Calculated properties

With r²SCAN+rVV10, we obtain for NiS<sub>2</sub> in Pbca an average volume per atom of 16 A^3/atom. Experiment gives NiS2 (Pa-3) a volume of 15.24 Å³/atom (135 K, diffraction).
Calculations on CeNi<sub>2</sub>Sb<sub>2</sub> in P4/nmm with PBE yield a maximum local magnetic moment of 0.77 μB, a magnetisation μ<sub>0M</sub> of 0.00 T, an absolute spin polarisation at the Fermi level of 0.0 % and an E(lowest non-FM order) − E(FM) of -6 meV per magnetic atom.
With evGW0, we obtain for Rb<sub>2</sub>LiAlF<sub>6</sub> in Fm-3m a calculated band-gap energy of 13.0 eV.
Calculations on Na<sub>8</sub>Li<sub>3</sub>Au<sub>5</sub>O<sub>8</sub> in Amm2 with r²SCANh yield a calculated minimum vertical gap between the valence and conduction bands of 3.06 eV and a ρ of 5.68 g/cm³.
Calculations on RuBi2 in Pnnm with r²SCAN+rVV10 yield a formation enthalpy of 0.1 eV atom⁻¹.
Calculations on ReMnB in Fmmm (transition: Néel) with PBE linear response, Monte Carlo yield a Néel temperature from linear-response theory of 597 K.
With r²SCAN+rVV10, we obtain for CdMoO3(SeO3) in P21 an average volume per atom of 14 A^3/atom.
Calculations on RbAuI<sub>2</sub> in I-42m with r²SCAN+rVV10 yield a compression modulus of 13 GPa.
With r²SCAN, we obtain for Mo<sub>3</sub>S<sub>4</sub> in P6<sub>3</sub>/m a ρ of 5.37 g/cm³, an energy above the lowest-energy combination of other phases of 110 meV/atom, an E<sub>coh</sub> of 4.83 eV atom⁻¹ and a DOS(E<sub>F</sub>) of 0.52 per eV per atom. Experiment gives Mo3S4 (R-3) a density of 5.2 g/cm³ (X-ray density from lattice parameters).
With r²SCAN, we obtain for Li3WO3F3 in Cm a ρ of 4.74 g/cm³, an energy above the lowest-energy combination of other phases of 39 meV/atom and an E<sub>coh</sub> of 5.17 eV atom⁻¹.
Calculations on LiEuAs in P-6m2 with r²SCAN yield a magnetic moment of 2.3 μB/atom.
With r²SCAN, we obtain for K2Au3 in Immm a ρ of 8.22 g/cm³, an energy above the lowest-energy combination of other phases of -47 meV/atom, an E<sub>coh</sub> of 2.76 eV atom⁻¹ and a DOS(E<sub>F</sub>) of 0.21 per eV per atom.
With r²SCAN+rVV10, we obtain for BaAl<sub>2</sub>SiTe<sub>6</sub> in P1 an average volume per atom of 33 A^3/atom.
Calculations on RbCaO<sub>7</sub> in Pm with the learned potential PET-OMATPES, at its own relaxed structure and not DFT's yield a V (MLIP-relaxed) of 14.49 A^3/atom, a formation energy E<sub>f</sub> from a purely MLIP-based relaxation of -0.944 eV atom⁻¹ and an energy above hull after MLIP-only relaxation of 99 meV/atom.
With PBE, we obtain for Sm2Pt2Cd in P4/mbm a ρ of 11.43 g/cm³, an energy above the lowest-energy combination of other phases of 5 meV/atom and a DOS(E<sub>F</sub>) of 0.73 per eV per atom.
Calculations on Bi7Se9Br3 in P3 with r²SCAN+rVV10 yield a formation enthalpy of -0.5 eV atom⁻¹.